First-principles data

monoclinic C5H4CuN2O4 in P2_1/c, no. 14 by r2SCAN+rVV10 -> total magnetic moment per atom 0.00 μB/atom
cubic PdBi2 intermetallic in Fm-3m, no. 225 by r2SCAN+rVV10 -> unscreened free-carrier plasma energy ħω_p 5.86 eV, lowest volume plasmon energy Ep 14.24 eV, −ε′/ε″ (633 nm) 0.35, absorptance averaged over the solar spectrum in the opaque limit 28 %, daylight transmittance of a 10 nm film 18 %, mean ε2 over 800–2500 nm (interband only, no Drude term) 50
K2RhO2F in P-3m1 by DFT-r2SCAN -> electron DOS effective mass 21 m₀, electron effective density of states (Nc) at room temperature 2.5e+21 cm⁻³, energy separation to the next conduction band 0.59 eV, valence-band hole effective mass 7.6 m₀, mdh* 15 m₀, effective valence band density of states (300 K) 1.5e+21 cm⁻³
hexagonal ErPt2Sn intermetallic in P6_3/mmc, no. 194 by DFT-r2SCAN -> volume-normalised absorption cross-section of a small spherical particle in water over 400–700 nm 22 μm²/μm³, volume-normalised absorption cross-section of a small spherical particle in water over 700–1350 nm 5.7 μm²/μm³
Eu2Co3O8 in C2/m by r2SCAN+U -> E_form -1.91 eV per atom
PdAg3 in I4/mmm by DFT-r2SCAN -> shear modulus μ 35.7 GPa, modulus of elasticity 97.5 GPa, ν 0.37, crystallographic density Dx 10.8 g/cm³, B 121 GPa, AU 1.5
orthorhombic SrRhO3 (strontium rhodium oxide) in Cmcm, no. 63 by DFT-r2SCAN -> average QTAIM charge of Sr 1.60 e, average QTAIM charge of Rh 1.56 e, average QTAIM charge of O -1.05 e
orthorhombic ordered Hf0.5Ti0.5Cu2 in Cmmm, no. 65 by DFT-r2SCAN -> total magnetic moment per atom 0.00 μB/atom
tetragonal Ti3NbGa2 intermetallic in P4/mmm, no. 123 by DFT-r2SCAN -> total magnetic moment per atom 0.13 μB/atom
monoclinic RbTlCdBr4 (rubidium thallium cadmium bromide) in P2_1/m, no. 11 by r2SCAN+rVV10 shifted to the HSE06 gap -> real part of the refractive index for E ∥ b at 589 nm 1.89, refractive index n at 589 nm for polarisation normal to (100) 1.92, refractive index n in the crystallographic c direction at λ = 589 nm 1.95
monoclinic PdPtZn intermetallic in Pm, no. 6 by DFT-r2SCAN -> imaginary part of the interband dielectric function at 3 eV 11, imaginary part of the interband dielectric function at 5 eV 5.7
monoclinic sodium monosilicide (NaSi) in C2/c, no. 15 by DFT-r2SCAN -> B 18.0 GPa [experiment: bulk modulus = 24 GPa (powder, Murnaghan equation of state)]
tetragonal Ba3Y2O6 (barium yttrium oxide) in I4/mmm, no. 139 by DFT-r2SCAN -> average QTAIM charge of Ba 1.53 e, average QTAIM charge of Y 2.10 e, average QTAIM charge of O -1.46 e
monoclinic SrCuScTe3 (strontium copper scandium telluride) in P2_1/m, no. 11 by r2SCAN+rVV10 -> nearest-neighbour Cu–Te distance 2.65 Å, nearest-neighbour Sc–Te distance 2.87 Å, nearest-neighbour Sr–Te distance 3.31 Å
monoclinic Ca2AgAl2 intermetallic in C2/m, no. 12 by DFT-r2SCAN -> elastic stiffness constant C11 69.0 GPa, elastic stiffness constant C12 36.6 GPa, elastic stiffness constant C13 36.9 GPa, elastic stiffness constant C22 79.1 GPa, elastic stiffness constant C23 31.7 GPa, elastic stiffness constant C33 74.3 GPa
orthorhombic Ba2SrO3 (barium strontium oxide) in Fddd, no. 70 by DFT-r2SCAN -> computed VBM–CBM gap 2.70 eV
monoclinic TlCoTc2O8 (thallium cobalt technetium oxide) in C2/m, no. 12 by r2SCAN+U -> cell volume per atom 16.9 Å3/atom
Pd6SbTe2 in I4mm, 121Sb Mössbauer spectrum by DFT-r2SCAN -> chemical isomer shift of antimony with respect to InSb 1.04 mm/s, electric quadrupole interaction parameter eQV_zz for antimony 0.05 mm/s, principal component of the electric field gradient at the antimony site -0.121 ×10²¹ V/m², quadrupole asymmetry parameter for antimony 0.00
trigonal V2MnBaLi2O8 in P-3, no. 147 by r2SCAN+U -> principal component of the electric field gradient at the lithium site 0.063 ×10²¹ V/m², quadrupole asymmetry parameter for lithium 0.00, Li NQCC (absolute value) 0.061 MHz, Li NQR frequency ν_NQR (highest line) 0.030 MHz, principal component of the electric field gradient at the barium site -8.21 ×10²¹ V/m², quadrupole asymmetry parameter for barium 0.00
triclinic C6H11I3N2 in P-1, no. 2 by DFT-HSE06 -> computed Eg (direct) 2.29 eV, computed band gap including spin-orbit coupling 2.07 eV, computed direct band gap with SOC 2.09 eV
rhombohedral SrHf4P6O24 in R-3, no. 148 by DFT-r2SCAN -> B 61.0 GPa
monoclinic Sr3CaRu2O9 (strontium calcium ruthenium oxide) in P2_1/c, no. 14 by DFT-r2SCAN -> elastic stiffness constant C44 71.0 GPa, elastic stiffness constant C55 70.9 GPa, elastic stiffness constant C66 76.8 GPa, elastic stiffness constant C15 3.6 GPa, elastic stiffness constant C25 -17.8 GPa, elastic stiffness constant C35 10.2 GPa
monoclinic SrMg9Pd3 intermetallic in C2/m, no. 12 by DFT-r2SCAN -> E_form -0.36 eV per atom
tetragonal Pd5Cu4Au4 intermetallic in I4/m, no. 87 by DFT-r2SCAN -> E_form -0.10 eV per atom
YFeAl11 in C2/m by DFT-r2SCAN -> average volume of yttrium atoms by Bader partitioning 16.4 Å3, average volume of iron atoms by Bader partitioning 23.0 Å3, average volume of aluminum atoms by Bader partitioning 15.8 Å3
Ca2LaGa4 in Immm by DFT-r2SCAN -> principal component of the electric field gradient at the calcium site -0.82 ×10²¹ V/m², quadrupole asymmetry parameter for calcium 0.35, Ca NQCC (absolute value) 0.809 MHz, Ca NQR frequency ν_NQR (highest line) 0.171 MHz, principal component of the electric field gradient at the lanthanum site -3.85 ×10²¹ V/m², quadrupole asymmetry parameter for lanthanum 0.24
Pt3AuO6 in Cmmm by DFT-r2SCAN -> maximum ρλ over the transport axes 82.2 ×10⁻¹⁶ Ω m², transport spin polarisation -42 %
rhombohedral Rb4LiPa3Te8 (rubidium lithium protactinium telluride) in R-3m, no. 166 by r2SCAN+rVV10 -> electronic DOS at the Fermi energy 0.45 per eV per atom
monoclinic C10H21NO3 in P2_1, no. 4 by r2SCAN+rVV10 shifted to the HSE06 gap -> refractive index (589 nm, 3° from c) 1.59, real part of the refractive index for E ∥ b at 589 nm 1.60, refractive index n for 589 nm light polarised nearly normal to the b–c plane 1.60
orthorhombic FeRh14Cu intermetallic in Amm2, no. 38 by DFT-r2SCAN -> Fe 3d electron count per atom (filled states) 6.4, occupied Fe 3d band centre relative to EF -3.77 eV, Rh 4d electron count per atom (filled states) 8.2, occupied Rh 4d band centre relative to EF -3.08 eV, Cu 3d electron count per atom (filled states) 9.7, occupied Cu 3d band centre relative to EF -2.76 eV
tetragonal CaCuP (calcium copper phosphide) in I4_1md, no. 109 by DFT-r2SCAN -> Cu NQCC (absolute value) 60.0 MHz, Cu NQR frequency ν_NQR (highest line) 30.0 MHz, principal component of the electric field gradient at the phosphorus site -2.42 ×10²¹ V/m², quadrupole asymmetry parameter for phosphorus 0.19
cubic Ba12Ga3O4 (barium gallium oxide) in Im-3, no. 204 by r2SCAN+rVV10 -> electronic DOS at the Fermi energy 0.44 per eV per atom